Calculated properties

AgScS2 [P-4m2]; DFT-PBEsol (remark: without LO-TO splitting); maximum zone-center phonon frequency (no LO-TO splitting): 345 cm-1
Cs2SCl4IBr [I4mm]; DFT-r2SCAN (remark: without LO-TO splitting); maximum zone-center phonon frequency (no LO-TO splitting): 317 cm-1
chalcopyrite CuBS2, uniaxial ε_[110] = +1%, ε⊥ = 0; DFT-PBEsol (remark: without LO-TO splitting); maximum zone-center phonon frequency (no LO-TO splitting): 656 cm-1
Ni2In3 [P-3m1]; DFT-HSE06 (remark: without LO-TO splitting); maximum zone-center phonon frequency (no LO-TO splitting): 208 cm-1
La2AgAl7 [P-4m2]; DFT-PBEsol (remark: without LO-TO splitting); maximum zone-center phonon frequency (no LO-TO splitting): 392 cm-1
Al7P4As2Sb [R3m]; DFT-r2SCAN (remark: without LO-TO splitting); maximum zone-center phonon frequency (no LO-TO splitting): 467 cm-1
HfTa2Nb3C6 [P4/mmm]; PET-MAD-S 1.6 (machine-learned potential) (remark: without LO-TO splitting); maximum zone-center phonon frequency (no LO-TO splitting): 609 cm-1
MgCuZn [Pm]; PET-MAD-S 1.6 (machine-learned potential) (remark: doubtful; without LO-TO splitting); maximum zone-center phonon frequency (no LO-TO splitting): 307 cm-1
Ca2FeCo3Si2P2 [C2], -2.4% biaxial strain parallel to (001); DFT-PBEsol (remark: without LO-TO splitting); maximum zone-center phonon frequency (no LO-TO splitting): 433 cm-1
rock salt gallium monotelluride [Fm-3m]; DFT-PBEsol (remark: without LO-TO splitting); maximum zone-center phonon frequency (no LO-TO splitting): 94 cm-1 [measured: GaTe (C2/m): highest zone-centre phonon 284 cm⁻¹ (Raman scattering)]
CrNi2 [P63/mmc]; DFT-HSE06 (remark: doubtful: the cell isn't fully relaxed; without LO-TO splitting); maximum zone-center phonon frequency (no LO-TO splitting): 292 cm-1
ordered SnSe0.8Te0.2 [I4/mmm]; DFT-PBEsol (remark: without LO-TO splitting); maximum zone-center phonon frequency (no LO-TO splitting): 138 cm-1
half-Heusler NbIrGe; PET-MAD-S 1.6 (machine-learned potential) (remark: without LO-TO splitting); maximum zone-center phonon frequency (no LO-TO splitting): 208 cm-1
Bi3SbO2S4 [Cm]; DFT-PBEsol (remark: without LO-TO splitting); maximum zone-center phonon frequency (no LO-TO splitting): 488 cm-1
MnTe2 [P-3m1]; r²SCAN+rVV10 (remark: without LO-TO splitting); maximum zone-center phonon frequency (no LO-TO splitting): 232 cm-1 [measured: MnTe2 (Pa-3): highest zone-centre phonon 183 cm⁻¹ (single crystal, polarised Raman scattering)]
AuSnAs [P3m1]; DFT-r2SCAN (remark: without LO-TO splitting); maximum zone-center phonon frequency (no LO-TO splitting): 127 cm-1
Co2Ni4AlGe5 [I4/mmm]; DFT-r2SCAN (remark: without LO-TO splitting); maximum zone-center phonon frequency (no LO-TO splitting): 298 cm-1
CdAu2Al [P4/mmm]; MACE-MPA-0 (machine-learned potential) (remark: doubtful: it relaxed to a cell whose proportions differ from the given one's by over 8%; without LO-TO splitting); maximum zone-center phonon frequency (no LO-TO splitting): 166 cm-1
Ti4SiN3 [R-3m]; DFT-PBEsol (remark: without LO-TO splitting); maximum zone-center phonon frequency (no LO-TO splitting): 609 cm-1
B2 PdAl [Pm-3m]; SG4 (remark: without LO-TO splitting); maximum zone-center phonon frequency (no LO-TO splitting): 243 cm-1
Pb2Zn3Se3Te2 [R3m], on the lattice of Cd2Zn3Se3Te2; MACE-MPA-0+D3(BJ) (machine-learned potential) (remark: without LO-TO splitting); maximum zone-center phonon frequency (no LO-TO splitting): 239 cm-1
ordered Ba1.5Sr0.5CdS3 [Cm]; PET-OMat-S (machine-learned potential) (remark: without LO-TO splitting); maximum zone-center phonon frequency (no LO-TO splitting): 259 cm-1
Co2PtNiAlSi [I212121], -1.5% biaxial strain in the (100) plane; DFT-r2SCAN (remark: without LO-TO splitting); maximum zone-center phonon frequency (no LO-TO splitting): 443 cm-1
ordered Ca2NCl0.5I0.5 [P-6m2]; DFT-r2SCAN (remark: without LO-TO splitting); maximum zone-center phonon frequency (no LO-TO splitting): 493 cm-1
L12 Ag3In; HSEsol (remark: without LO-TO splitting); maximum zone-center phonon frequency (no LO-TO splitting): 157 cm-1
TiCuIn [P63mc], keeping the HfCuIn lattice; DFT-HSE06 (remark: without LO-TO splitting); maximum zone-center phonon frequency (no LO-TO splitting): 205 cm-1
La2Sn2S3OCl2 [Pm]; DFT-r2SCAN (remark: without LO-TO splitting); maximum zone-center phonon frequency (no LO-TO splitting): 430 cm-1
TaAu5 [C2/m], at 12 GPa; DFT-PBEsol (remark: without LO-TO splitting); maximum zone-center phonon frequency (no LO-TO splitting): 183 cm-1
OsOBr2 [Immm]; HSE06+D3(BJ) (remark: without LO-TO splitting); maximum zone-center phonon frequency (no LO-TO splitting): 882 cm-1
ZrTiGe [I4/mmm]; DFT-PBEsol (remark: without LO-TO splitting); maximum zone-center phonon frequency (no LO-TO splitting): 306 cm-1
ordered Ta0.5Nb0.5PtAu4 [C2/m]; DFT-r2SCAN (remark: without LO-TO splitting); maximum zone-center phonon frequency (no LO-TO splitting): 191 cm-1
TiPtCu2 [P4/mmm]; PET-OMat-S (machine-learned potential) (remark: without LO-TO splitting); maximum zone-center phonon frequency (no LO-TO splitting): 216 cm-1